Simulation summary

DFT-r2SCAN gives AsTe (space group Fm-3m, no. 225) (uniaxial strain ∥ [001]: -0.5%) a calculated band gap of 0.00 eV.

As measured, MgZn2O3 (alloy, P63mc) has a band gap of 3.99 eV (film, optical transmission). HSE06@PBE predicts that MgZn2O3 (space group I-4m2, no. 119) (biaxial ε_∥ = +1%, (110) plane) has a calculated band gap of 3.18 eV.

HSEsol gives GeHfO3 (space group Pm-3m) a calculated band gap of 2.58 eV.

Experiment gives UCoAl (P-62m) a band gap of 0 eV (ZrNiAl type, a metal, no gap). rMS-RPBEl predicts that UCoAl (space group P-62m, no. 189) has a calculated band gap of 0.00 eV.

PBEsol+D3(BJ) gives AuCl3 (space group P21/c, no. 14) (sheared by +3% between the [001] and [010] axes) a calculated band gap of 0.94 eV.

When Sr3SiO (Pnma) is measured, the optical gap is 0.84 eV (from a Tauc plot for a direct gap, at room temperature, by diffuse reflectance, on a pressed powder). SCAN0 predicts that orthorhombic inverse perovskite Sr3SiO has a calculated band gap of 1.53 eV.

DFT-PBEsol gives Al3LuSc2O9 (space group P3m1) a calculated band gap of 2.13 eV.

DFT-r2SCAN predicts that GdPtPO (space group P4/nmm, no. 129) has a calculated band gap of 0.00 eV.

r²SCAN+D3(BJ)-ATM gives C10H6N4O4 (space group Fmmm, no. 69) (at a pressure of 0.5 GPa) a calculated band gap of 2.14 eV.

DFT-HSE06 gives Sn3GePb10 (space group R3m) a calculated band gap of 0.00 eV.

DFT-HSE06 gives Li6UO6 (space group R-3m, no. 166) a calculated band gap of 4.06 eV.

DFT-PBEsol predicts that CaMn2P2 (space group I4/mmm) (+0.5% biaxial strain in the (001) plane) has a calculated band gap of 0.00 eV.

DFT-HSE06 gives LaMoN3 (space group P21/m, no. 11) (biaxial ε_∥ = +1%, (001) plane) a calculated band gap of 2.39 eV.

DFT-HSE06 gives Co3CuAl3 (space group R3m, no. 160) (uniaxial strain ∥ [0001]: +1.5%) a calculated band gap of 0.00 eV.

DFT-HSE06 predicts that Zr2Fe2GeSb (space group I-42d, no. 122) has a calculated band gap of 0.00 eV.

SCAN+rVV10 predicts that Ni8Al (space group I4/mmm, no. 139) has a calculated band gap of 0.00 eV.